Calculated properties

rSCAN run on A15 Nb3Sb finished: theoretical band gap = 0.00 eV; vs observed: band gap = 0 eV (a metal, no gap)
r2SCAN meta-GGA run on NaAgO (P-42m), 2 + 2 superlattice finished: density = 4.282 g/cm³, mean distance to the nearest neighbour = 2.086 Å, lattice constant a = 4.907 Å, lattice constant c = 9.461 Å, mean distance from Ag to its 2 nearest neighbours = 2.063 Å, mean distance from Na to its 2 nearest neighbours = 2.158 Å
MACE-MPA-0 (machine-learned potential) run on GaBiSb2Se6 (P1), (1,1) superlattice finished: bulk modulus = 13 GPa
HSE06 hybrid DFT run on WTe2 (tungsten(IV) telluride), 2D sheet, parallel-stacked bilayer with Te in the hollow position (remark: doubtful) finished: ionization energy = 4.98 eV
Stillinger-Weber (force field) run on Zn2TeSe (P3m1) finished: volume = 25.6 Å³/atom
rVV10 run on ordered ZrS0.5Se1.5 (P-3m1) finished: formation energy = -1.25 eV/atom
PBE+D3(BJ) run on GaSe, sheet, two layers, parallel, Se over Ga finished: electron affinity = 3.99 eV
DFT (PBE) run on ZrS2 (zirconium disulphide), 2D sheet, two stacked monolayers, same orientation, sulfur above deeper-lying sulfur finished: ionization energy = 6.35 eV
DFT (PBE) run on WGeSi (I4mm) finished: formation energy = -0.11 eV/atom
PET-OMAD-S (machine-learned potential) run on Mg2ZnCdHg2Te6 (Pmn21), (2,2) superlattice finished: formation energy = -0.44 eV/atom
DFT (PBE) run on CoRh (P4/nmm), (2,2) superlattice finished: formation energy = 0.06 eV/atom
PET-OMat-S (machine-learned potential) run on Al2Ga2P3As (Pm), (2,2) superlattice finished: formation energy = -0.49 eV/atom
r2SCAN meta-GGA run on FeRuCo2Ni2 (Pm), (1,1) superlattice (remark: doubtful: it includes the strain energy of another functional's geometry) finished: formation energy = 0.10 eV/atom
PET-OMat-S+D3(BJ) (machine-learned potential) run on MoSTe, sheet, two layers, parallel, Te over a hollow finished: binding energy of the two layers = 0.618 J/m²
DFT (PBE) run on Co2Ni2Si3Ge (Pm), (1,1) superlattice finished: volume = 12.3 Å³/atom
DFT-LDA run on GeBi2Te4, sheet, two layers, turned 180°, Te over a deeper Te finished: theoretical band gap = 0.64 eV
optB88-vdW run on K2AgP (Cmcm) (remark: doubtful: it includes the strain energy of another functional's geometry) finished: formation energy = -0.44 eV/atom
DFT (PBE) run on AgLi2Bi (Fm-3m) (remark: doubtful: the cell's symmetry or starting geometry may have kept it from a lower structure) finished: density of states within about 0.4 eV of the Fermi level = 0.271 states/eV per atom
DFT (PBEsol) run on LaScAg2O4 (P2/m), 1 + 1 superlattice (remark: doubtful) finished: mean electron effective mass = 0.57 m_e
DFT (PBEsol) run on PdNiSTe (P3m1) finished: density of states within about 0.4 eV of the Fermi level = 0.589 states/eV per atom
PET-OMat-S (machine-learned potential) run on BaSrZr2O6 (P4/mmm) finished: volume = 14.9 Å³/atom
r2SCAN meta-GGA run on Sc (scandium) (Fm-3m) finished: density of states within about 0.4 eV of the Fermi level = 1.794 states/eV per atom
PBE+D3(BJ) run on TaS2 (tantalum disulphide), 2D sheet, two monolayers in the same orientation, sulfur above sulfur finished: work function = 5.06 eV
DFT (PBEsol) run on NaTaO3 (sodium metatantalate) (Amm2) (remark: doubtful) finished: hole mass (harmonic mean over directions) = 1.607 m_e
optB88-vdW run on Ba3SrBiSb (Pmmm), (2,2) superlattice finished: density of states within about 0.4 eV of the Fermi level = 0.438 states/eV per atom, shear modulus (Hill average) = 14.81 GPa, Young's modulus (Hill average) = 37.23 GPa
DFT (PBEsol) run on TaNbAsP (Pmm2), 4 + 4 superlattice finished: density = 9.670 g/cm³, mean distance to the nearest neighbour = 2.539 Å, lattice constant a = 3.352 Å, lattice constant b = 3.395 Å, lattice constant c = 22.92 Å, mean distance from Nb to its 6 nearest neighbours = 2.563 Å
PBE+D3(BJ) run on SbGaSe2Te, 2D sheet, two monolayers in the same orientation, selenium above selenium (remark: doubtful) finished: work function = 4.19 eV
DFT (PBEsol) run on LiAlPBr (P63mc) finished: volume = 24.1 Å³/atom
DFT (PBEsol) run on EuSrAgAuAs2 (P3m1), (1,1) superlattice finished: net magnetic moment = 1.16 μB/atom
PBE0@PBE run on Sb2Se3, sheet, two layers, parallel, Se over Sb finished: electron affinity = 4.48 eV
DFT (PBEsol) run on Si3CSn2 (I-4m2) finished: density of states within about 0.4 eV of the Fermi level = 0.357 states/eV per atom
r2SCAN meta-GGA run on NbWRe (Cmme), 2 + 2 superlattice finished: density = 15.90 g/cm³, mean distance to the nearest neighbour = 2.715 Å, lattice constant a = 4.510 Å, lattice constant b = 13.49 Å, lattice constant c = 6.357 Å, mean distance from W to its 8 nearest neighbours = 2.755 Å